hexagonal NaReN2 (space group No. 187) | DFT (r2SCAN) | net spin moment: 0.00 Bohr magnetons per atom
monoclinic SrB2O3F2 (space group No. 4) | G0W0 with the Bethe-Salpeter equation (from r2SCAN) (remark: estimated for the indirect exciton, with the direct one at 10.43 eV) | calculated Eg^opt (G0W0+BSE): 9.85 eV
orthorhombic LiAlS2 (lithium aluminum disulfide) (space group No. 33) | r2SCAN+rVV10 | E_form: -1.47 eV/atom
tetragonal NaRh4As2Te (space group No. 123) | DFT (r2SCAN) | B0: 114 GPa
tetragonal Zr2TcH6 (space group No. 139) | DFT (r2SCAN) | E_form: -0.41 eV/atom
thenardite (Na2SO4) (space group Fddd) | DFT (r2SCAN) | electronic contribution to the dielectric constant from r2SCAN: 2.19
cubic Ca3AsN (space group No. 221) | DFT (PBEsol) | atomic volume: 20.8 Å3/atom; vs lab value: Ca3AsN (Pnma): volume 21.54 Å³/atom (diffraction)
Y2Al (space group Pnma) | DFT (r2SCAN) | atomic volume: 26.7 Å3/atom
antiperovskite MnFe3N | DFT (r2SCAN) | E_form: -0.08 eV/atom
trigonal SnB2O3F2 (space group No. 157) | r2SCAN+rVV10 | atomic volume: 10.2 Å3/atom
rhombohedral HfTi4P5 (space group No. 166) | DFT (r2SCAN) | atomic volume: 16.0 Å3/atom
orthorhombic magnesium tin nitride | r2SCANh | atomic volume: 13.8 Å3/atom
rhombohedral Fe4GeTe2 (space group No. 166) | r2SCAN+rVV10 | E_form: -0.05 eV/atom
MnAg7O2 (space group C2/m) | DFT (r2SCAN) | E_form: -0.56 eV/atom
monoclinic NaCuNiF6 (space group No. 7), element: Cu | r2SCAN+U (U by linear response) | r2SCAN bandgap with only the r2SCAN-derived Hubbard U: 2.19 eV
aurivilliusite (Hg2OI) | DFT (r2SCAN) | atomic volume: 26.1 Å3/atom; vs lab value: volume 25.21 Å³/atom (diffraction)